First-principles data

ordered W0.5Mo0.5Al5 (No. 149), +1% biaxial strain in the (0001) plane by EAM (force field) -> cell volume per atom 17.2 Å³ per atom
BeAg2SiC2 (No. 187) by r2SCAN+rVV10 -> cell volume per atom 12.7 Å³ per atom
WGeSi (I4mm), +2.25% biaxial strain in the (100) plane by PET-MAD-S 1.6 (machine-learned potential) -> cell volume per atom 14.7 Å³ per atom
NaBiS2 (sodium bismuth sulfide) (No. 123) by PET-OMAD-S (machine-learned potential) -> cell volume per atom 22.3 Å³ per atom
MgIrAs2 (magnesium iridium arsenide) (No. 160) by LDA -> cell volume per atom 22.7 Å³ per atom
ordered Cs0.25Li0.75FeF3 (No. 6) by PBE+U -> cell volume per atom 12.8 Å³ per atom
MnFeCo6 (P4/mmm) by PBEsol -> cell volume per atom 10.3 Å³ per atom
La2TiFeO6 (lanthanum titanium iron oxide) (No. 123), at 5 GPa by PBEsol -> cell volume per atom 11.1 Å³ per atom
PbZnS2 (lead zinc sulfide) (No. 166) by AM05 -> cell volume per atom 20.4 Å³ per atom
Na2SnPbI6 (sodium tin lead iodide) (No. 123), at 3 GPa by PET-OMAD-S (machine-learned potential) -> cell volume per atom 40.6 Å³ per atom
NaSnN (sodium tin nitride) (No. 186) by RPBE -> cell volume per atom 19.0 Å³ per atom [expt.: volume = 17.44 Å³/atom (220 K, diffraction)]
AuCuSb (gold copper antimonide) (No. 25), -0.5% biaxial strain in the (001) plane by PET-OMAD-S (machine-learned potential) -> cell volume per atom 18.1 Å³ per atom
AlBP2 (P-3m1) by PBE+D3(BJ) -> cell volume per atom 15.0 Å³ per atom
Ba2PbP2 (barium lead phosphide) (No. 115) by LDA -> cell volume per atom 31.4 Å³ per atom
antifluorite Li2Te (No. 225), at 2 GPa by PET-OMat-S (machine-learned potential) -> cell volume per atom 21.4 Å³ per atom [expt.: Li2Te (Fm-3m) at ambient pressure: volume = 22.93 Å³/atom (diffraction)]
Mn3Ru3AsP2 (No. 174) by PBEsol -> cell volume per atom 13.3 Å³ per atom
LaBiAl2O6 (Fm-3m) by r²SCAN -> cell volume per atom 10.7 Å³ per atom
NbWN2Br2 (No. 8) by vdW-DF -> cell volume per atom 18.6 Å³ per atom
ordered W0.75Mo0.25S0.5Se1.5 (No. 156), -2% uniaxial strain along [1-100] by PET-OMAD-S+D3(BJ) (machine-learned potential) -> cell volume per atom 18.0 Å³ per atom
LiH (Fm-3m) by LDA -> cell volume per atom 7.5 Å³ per atom [expt.: volume = 8.16 Å³/atom (diffraction)]
ordered NaGa0.5Al0.5O2 (No. 12) by SevenNet-l3i5 (machine-learned potential) -> cell volume per atom 10.2 Å³ per atom
Nb3AlC2 (P63/mmc) by PBE -> cell volume per atom 13.5 Å³ per atom
Ga5AlAs6 (P3m1) by PET-OMat-S (machine-learned potential) -> cell volume per atom 23.8 Å³ per atom
layered LiCoO2 (R-3m), -0.5% biaxial strain in the (11-20) plane by BLYP -> cell volume per atom 8.5 Å³ per atom [expt.: unstrained LiCoO2 (R-3m): volume = 8.04 Å³/atom (298 K, diffraction)]
SnSi3C2Ge2 (Cm), +1% uniaxial strain along [001] by SevenNet-l3i5 (machine-learned potential) (remark: doubtful: it relaxed to a cell whose proportions differ from the given one's by over 8%) -> cell volume per atom 17.0 Å³ per atom
InGaScAlO6 (No. 8) by PBE -> cell volume per atom 11.8 Å³ per atom
NaSr2LaTi4O12 (No. 111), -0.8% biaxial strain in the (001) plane by revPBE+U -> cell volume per atom 12.2 Å³ per atom
NiCuSe2S2 (No. 10), +0.5% uniaxial strain along [001] by CHGNet 0.3.0 (machine-learned potential) -> cell volume per atom 17.4 Å³ per atom
β-Si3N4 (P63/m), started as P63 by GFN1-xTB (tight binding) -> cell volume per atom 11.3 Å³ per atom [expt.: volume = 10.39 Å³/atom (150 K, diffraction)]
WZr3Si2Ge2 (Pm) by SevenNet-0 (machine-learned potential) -> cell volume per atom 17.4 Å³ per atom
fluorite-type SrF2, +1.6% biaxial strain in the (110) plane by MACE-MPA-0 (machine-learned potential) -> cell volume per atom 17.3 Å³ per atom [expt.: unstrained SrF2 (Fm-3m): volume = 15.54 Å³/atom (diffraction)]
Mg2TaSb3O12 (No. 35) by SCAN -> cell volume per atom 11.2 Å³ per atom